## orthorhombic NiGe (Pnma, orthorhombic), uniaxial strain ∥ [001]: +2%
HSE06 hybrid DFT results
mean atomic volume: 13.3 Å³ per atom
observed: unstrained NiGe (Pnma): volume = 13.40 Å³/atom (diffraction)

## Pb$_3$Co$_2$Mn (Cmmm, orthorhombic)
DFT (PBEsol) results
mean atomic volume: 18.7 Å³ per atom

## GaZn$_2$AuSr (I4mm, tetragonal)
DFT (PBEsol) results
ab-plane ρ × λ: 11.07 10⁻¹⁶ Ω m²
ρλ along the c-axis: 14.90 10⁻¹⁶ Ω m²
VRH Poisson's ratio: 0.362
longitudinal sound velocity v$_l$ (polycrystalline): 3.489 km/s
transverse sound velocity v$_t$ of the polycrystalline aggregate: 1.621 km/s
θ$_D$^el: 199.6 K

## Al$_2$PtMo (P4/mmm, tetragonal)
PET-MAD-S 1.6 (machine-learned potential) results
remark: doubtful: it relaxed to a cell whose proportions differ from the given one's by over 8%
enthalpy of formation: -0.61 eV per atom

## Zn7Se6Te (Imm2)
HSE06 hybrid DFT results
mean atomic volume: 23.9 Å³ per atom

## SnBaLi$_2$O$_4$ (I$\bar{4}$2m, tetragonal)
HSE06 hybrid DFT results
computed electronic band gap: 4.35 eV

## V2WSi6 (C222)
HSE06 hybrid DFT results
N(E) within ~0.2 eV of E$_F$: 0.252 states/eV per atom

## Zn$_4$CaS$_4$Se (R3m, rhombohedral)
vdW-DF-cx results
enthalpy of formation: -1.03 eV per atom

## AgHfGe (P$\bar{6}$m2, hexagonal)
mBEEF results
mean atomic volume: 17.4 Å³ per atom

## SiC (P3m1, trigonal), +3% strain along [11$\bar{2}$0], no Poisson relaxation
DFT (PBEsol) results
strain energy: 13.78 meV/atom
uniaxial stress (tension positive): 13.85 GPa

## infinite-layer FeCaO$_2$ (P4/mmm, tetragonal)
MACE-MPA-0 (machine-learned potential) results
mean atomic volume: 13.0 Å³ per atom
observed: volume = 12.69 Å³/atom (diffraction)

## La4SnGe3 (Cm)
HSE06 hybrid DFT results
computed electronic band gap: 0.00 eV